Simulation summary

formula, symmetry, case, experimental value, theory, result
N2 Sm1 Th1, R-3m, -, -, isotropic Eliashberg theory in r2SCAN, T_c obtained from the isotropic Eliashberg equations with the r²SCAN functional 0.9 K
Au2 Ca5, C2/c, (100) slab, -, r2SCAN meta-GGA, work function Φ 2.68 eV
Ir2 Nb1 Ti3, P4mm, -, -, r2SCAN meta-GGA, formation energy from the elements -0.68 eV per atom
monoclinic double perovskite strontium yttrium niobate, -, -, "volume 14.05 Å³/atom (293 K, diffraction)", r2SCAN meta-GGA, volume per atom 14.1 Å^3/atom
F4 La1 Li1, I41/a, -, -, r2SCAN meta-GGA, Debye sound velocity 2.67 km s⁻¹; maximum speed of sound in any direction 5.59 km s⁻¹; speed of the slowest acoustic mode in its slowest direction 1.62 km s⁻¹; polycrystalline acoustic impedance 22.0 MRayl; Cahill minimum thermal conductivity κ_min at 300 K 0.85 W m⁻¹ K⁻¹
N1 O1 Zr3, C2/m, -, -, r2SCAN meta-GGA, bulk modulus B_0 186 GPa
In2 P4 Sn1 Zn1, I-42m, "temperature: 300, mass of: P, mass: 75.0", -, "Boltzmann equation in r2SCAN, with P's mass set to 75", "directionally averaged κ_L at 300 K from the r2SCAN phonon BTE with one element's mass altered 21.07 W m⁻¹ K⁻¹; maximum directional κ_L at 300 K from the r2SCAN phonon Boltzmann transport equation with one element's mass modified 21.21 W m⁻¹ K⁻¹; r2SCAN BTE phonon thermal conductivity κ_ph in the direction of poorest heat conduction at 300 K, with one element assigned a different mass 20.99 W m⁻¹ K⁻¹; lattice thermal conductivity anisotropy κ_max/κ_min at 300 K with one element's mass changed (BTE, r2SCAN) 1.01; isotopically pure average lattice thermal conductivity at 300 K (r2SCAN, BTE, one element's mass changed) 21.32 W m⁻¹ K⁻¹; average frequency-normalised phonon broadening at 300 K from Boltzmann transport in r2SCAN with a modified mass for one element 0.87 %"
NaSr2AlP3, C2/m, -, -, r2SCAN+rVV10, bulk modulus B_0 51 GPa
Ta6 Zn7, R-3m, (11-26) slab, -, r2SCAN meta-GGA, specific surface energy 2.39 J/m²
Ca3 Na1 O6 Ru1, R-3c, -, -, HSE06 with independent particles, constringence from HSE06 hybrid-functional bands 7.7; HSE06 high-frequency dielectric constant in the independent-particle approximation 4.39; HSE06 absorption coefficient at 193 nm 47.42 per μm
Na2 O9 Sn4, P-3c1, -, -, HSE06 hybrid DFT, computed minimum direct band gap 3.53 eV; computed E_g^SOC 3.49 eV
Cu3PS4, Pmn21, -, -, HSE06 hybrid DFT, computed minimum direct band gap 2.37 eV